Simulation summary

tetragonal SnAuCo (space group No. 139), under an applied pressure of 6 GPa by PET-MAD-S 1.6 (machine-learned potential) => volume 16.4 Å³/atom
monoclinic SiO2 (space group No. 14) by DFT (PBEsol) (remark: without LO-TO splitting) => highest zone-center phonon 1220 cm-1 [expt.: SiO2 (rutile (stishovite), P42/mnm): highest zone-centre phonon = 967 cm⁻¹ (Raman scattering)]
triclinic C4H12F4O2Se2Sn2 (space group No. 2), under an applied pressure of 4 GPa by rVV10 (remark: without LO-TO splitting) => highest zone-center phonon 3128 cm-1
monoclinic Cu2SiSe3 (space group No. 9) by HSE06 hybrid DFT => volume 21.0 Å³/atom
tetragonal Al4Ni3Ru2Nb (space group No. 99) by SevenNet-0 (machine-learned potential) => elastic constant C44 63.10 GPa, Poisson's ratio (Hill average) 0.380, longitudinal speed of sound in a polycrystal 6.011 km/s, transverse speed of sound in a polycrystal 2.642 km/s, elastic Debye temperature 375.1 K
trigonal AlIn5N6 (space group No. 156) by PET-OMAD-S (machine-learned potential) => volume 14.7 Å³/atom
C5H4P2O3Se2 (space group P-1) by r2SCAN+D4 (remark: doubtful) => electron effective mass 3.08 m_e
monoclinic Ti2TaSe6 (space group No. 12), (001) biaxial strain, ε = -3.6% by HSE06+D3(BJ) => calculated band gap 0.00 eV
HfVBr6 (space group P-31m), spins parallel by DFT-LDA => largest spin moment on one atom 2.172 μB
TiMo4 (space group I4/m) by LAK => density of states within about 0.2 eV of the Fermi level 0.597 states/eV per atom
rosiaite-type MnSb2O6 by r2SCAN+SOC => magnetic moment 0.56 μB/atom [expt.: saturation moment per atom = 0.5444 μB (powder, in a saturating field, 2.4 K, pulsed-field magnetisation up to 25 T)]
trigonal Nb2Mo2CN (space group No. 156) by vdW-DF-C09 => density of states within about 0.2 eV of the Fermi level 0.517 states/eV per atom
1T-PtS2 by r2SCAN+D3(BJ) (remark: doubtful) => hole mass (harmonic mean over directions) 1.194 m_e
trigonal ZrPt3TeSe7 (space group No. 156), under an applied pressure of 2 GPa by r2SCAN+rVV10 => density of states within about 0.4 eV of the Fermi level 0.271 states/eV per atom
WPt7 (space group Fm-3m) by MACE-MPA-0 (machine-learned potential) => volume 15.7 Å³/atom
A15 V3Au (space group Pm-3n), +1% uniaxial strain along [001] by HSEsol => density of states within about 0.2 eV of the Fermi level 0.629 states/eV per atom
foordite (Nb2SnO6), (001) biaxial strain, ε∥ = +4.5%, ε⊥ = 0 by PBE0 => calculated smallest direct gap 3.751 eV
rhombohedral LiSr2O2I (space group No. 166) by GW (G0W0@r2SCAN) => calculated band gap 4.31 eV
tetragonal Al4FeMn3 (space group No. 123) by RPA@PBEsol (remark: doubtful: it includes the strain energy of another functional's geometry) => formation energy -0.23 eV/atom
orthorhombic Ga5Al3Ca2 (space group No. 38), (010) biaxial strain, ε = +3% by HSE06 hybrid DFT => density of states within about 0.2 eV of the Fermi level 0.191 states/eV per atom
orthorhombic Pt5IrMo2 (space group No. 38), (001) biaxial strain, ε = -1% by SOGGA => density of states within about 0.2 eV of the Fermi level 0.858 states/eV per atom, energy relative to the unstrained cell 5.279 meV/atom, mean in-plane stress, positive in tension -5.673 GPa
TiVO4 (space group I-4m2), on the lattice of TiNbO4 by TPSS => magnetic moment 0.17 μB/atom
orthorhombic Sb2STe2 (space group No. 44), cell parameters taken from In2STe2 by BLYP => density of states within about 0.2 eV of the Fermi level 0.287 states/eV per atom
tetragonal SnRb2H5F (space group No. 107), +2.25% uniaxial deformation along [100] by mBJ => onset of strong absorption (10 per μm) 6.907 eV, reflectance at 589 nm 4.020 %, refractive index at 589 nm 1.502, extinction coefficient at 589 nm 0.000, refractive index at 193 nm 1.809, extinction coefficient at 193 nm 0.036